{"formula": "Hf4NbN4", "sg": "I4/m", "case": "at 10 GPa", "xc": "r2SCAN meta-GGA", "cell volume per atom [Å3/atom]": 12.0}
{"formula": "CoNi3Si4", "sg": "R3", "case": "+3% biaxial strain in the (11-20) plane", "xc": "r2SCAN meta-GGA", "cell volume per atom [Å3/atom]": 11.3}
{"formula": "rock salt gallium phosphide", "sg": "Fm-3m, cubic", "measured": "GaP (F-43m): volume = 20.24 Å³/atom (diffraction)", "xc": "OFR2", "cell volume per atom [Å3/atom]": 16.6}
{"formula": "dihafnium silicide", "sg": "I4/mcm, tetragonal", "case": "+1.5% uniaxial strain parallel to [100]", "xc": "PET-OMat-S (machine-learned potential)", "cell volume per atom [Å3/atom]": 18.8}